Simulation summary

## orthorhombic Tm3S4 in Cmmm, orthorhombic
r²SCAN+rVV10, from the optical spectrum results
Drude plasma frequency: 3.97 eV

## hexagonal Y3Co8Sn4 in P63mc, hexagonal
DFT-r2SCAN results
remark: the magnetic order is undecided
site magnetic moment (max.): 1.98 μ_B
magnetisation μ_0M: 0.00 T
absolute value of the spin polarization at E_F: 0.00 %
measured: saturation moment per atom 0.1693 μB (polycrystal, 2 K, isothermal magnetisation)

## monoclinic PdAuO2 in C2/m, monoclinic
DFT-r2SCAN results
site magnetic moment (max.): 0.47 μ_B
magnetisation μ_0M: 0.00 T
absolute value of the spin polarization at E_F: 0.00 %
E(lowest non-FM order) − E(FM): -9 meV per magnetic atom

## (100) orthorhombic In4SbP3 surface in Amm2, orthorhombic
r²SCAN+rVV10 results
surface energy per unit area: 0.7 J m⁻²

## rhombohedral Hf4N3 in R-3m, rhombohedral
DFT-r2SCAN results
ω_log: 25.6 meV
defect-free London length λ_L with the r2SCAN functional: 58 nm
intrinsic coherence length ξ_0 from r²SCAN: 178 nm
relative width of the superconducting gap distribution on the Fermi surface (r2SCAN functional): 67 %
electron–phonon coupling constant times mean square phonon energy in r2SCAN: 792 meV²

## Ag2MgGeO4 in I-4
an optimally tuned hybrid with spin-orbit coupling results
calculated energy band gap: 3.5 eV

## Suzuki-type Li6MgBr8
DFT-r2SCAN results
incompressibility: 25 GPa

## Ga2Si2O7 in P-1
DFT-HSE06 results
electronic part of the relative permittivity (ε_el): 2.92
lowest optical phonon frequency at Γ: 142 1/cm
highest optical phonon frequency for q → 0 including the nonanalytic term: 1234 1/cm